formula	space group	case	theory	remark	result	measured
HfSiO$_4$	I4$_1$/amd	wavelength: 150, thickness: 2000, diameter: 80, bias: 5, gap: HSE06, bands: semilocal	AMSET (on r2SCAN's bands)	-	electron drift mobility in the photodiode 6.9 cm2/V·s; mobility μ$_p$ of holes in the photodiode material 8.1 cm2/V·s	-
Cs4NbO4	I-4	-	rev-vdW-DF2	-	formation enthalpy -1.99 eV/atom	-
Co$_{13}$Pt$_3$	P$\bar{6}$m2	gap: HSE06, wavelength: 365, period: 100, width: 30, height: 150	PBEsol, with independent particles	-	n (film, λ = 365 nm) 1.62; thin-film extinction coefficient (k) at λ = 365 nm 3.44	-
MgBeSe$_2$	I$\bar{4}$2d	-	full matrix elements in PBEsol, on HSE06's bands	-	electron mobility calculated with full electron–phonon matrix elements 200 cm2/V·s	-
Tl$_2$Ru$_2$O$_7$ pyrochlore	-	-	r2SCAN+DMFT at 600 K	-	resistivity change with the assumed scattering rate scaled by 0.1 10 %; electronic thermal conductivity κ$_e$ in the paramagnetic state at 600 K from DMFT 4.4 W/mK; DMFT power factor in the paramagnetic state at 600 K 0.7 μW/(cm K²)	-
Cu2GaAlTe4	I-4	-	r2SCAN+rVV10	-	volume per atom 27.0 Å³ per atom	-
HfZrN2	R-3m	-	r2SCAN with the coupling to phonons	-	r2SCAN Sommerfeld coefficient 5.47 mJ/(mol K²)	-
strontianite (SrCO3)	Pnma	-	r2SCAN meta-GGA	-	formation enthalpy -2.46 eV/atom	formation enthalpy = -1220.1 kJ/mol (298 K)
Y$_4$InTe$_3$	Cmmm	-	r2SCAN meta-GGA	-	intermediate-to-maximum principal plasma frequency ratio 1; solar-weighted absorptance of a planar surface 58 %; daylight transmittance at a film thickness of 10 nm 47 %; localized surface plasmon resonance quality factor −ε$_1$/ε$_2$ at 300 nm 0.00; reflectance R at λ = 300 nm 32 %; polarization-dependent reflectance difference (300 nm) 2 points	-
Fe2CoCu	I4/mmm	(110) surface	r2SCAN meta-GGA	-	surface energy 2.46 J/m2	-
GdGa$_3$(BO$_3$)$_4$	R32	-	r2SCAN meta-GGA	-	density ρ 5.17 g/cm3; decomposition energy (negative if stable) 0 meV per atom; cohesive energy E$_c$ 6.15 eV/atom	-
BaZn$_7$O$_8$	P3m1	-	HSE06 hybrid DFT	-	formation enthalpy -1.58 eV/atom	-
BaSi	Cmcm	-	r2SCAN+rVV10	-	shear elastic modulus 21 GPa; Young's modulus 52 GPa	-
PdGeF$_6$	R$\bar{3}$	(11$\bar{2}$3) slab	r2SCAN meta-GGA	-	surface energy 0.61 J/m2	-
CaPb3Se4	Cmmm	-	HSEsol, of the electrons alone, at long wavelengths	-	birefringence 0.066; n 3.522	-
Ti$_3$Se$_2$S$_4$	P3m1	-	r2SCAN+D4	only rough, in a semimetal	intermediate-to-maximum principal plasma frequency ratio 1	-
Y$_5$GaTe$_5$	C2/m	-	HSE06 hybrid DFT	-	net spin moment 0.00 Bohr magnetons per atom	-
TcCo$_2$In$_4$	P4/mmm	-	r2SCAN meta-GGA	-	bulk modulus B$_0$ 99 GPa	-
Al6C3N2	R-3m	-	HSE06 hybrid DFT	-	volume per atom 10.8 Å³ per atom	volume = 11.08 Å³/atom (diffraction)
Lu$_3$Fe$_7$Co$_2$	R$\bar{3}$m	(01$\bar{1}$2) slab	r2SCAN meta-GGA	-	workfunction 3.80 eV	-
Ra$_2$Si	Pnma	(1 0 2) slab	r2SCAN meta-GGA	-	surface energy 0.49 J/m2	-
Fe$_3$Al$_8$	C2/c	-	r2SCAN meta-GGA	-	maximum local magnetic moment 1.18 Bohr magnetons; magnetization 0.00 T; Fermi-level spin polarization magnitude 0.00 %; energy by which FM order is favored over the best competing order -53 meV per magnetic atom	-
InAl3N4	Cm	-	r2SCANh	-	volume per atom 11.5 Å³ per atom	-
AgCu$_2$SbS$_4$	I$\bar{4}$2m	-	r2SCANh	-	calculated minimum direct energy gap 0.71 eV; density ρ 4.84 g/cm3; decomposition energy (negative if stable) 4 meV per atom	-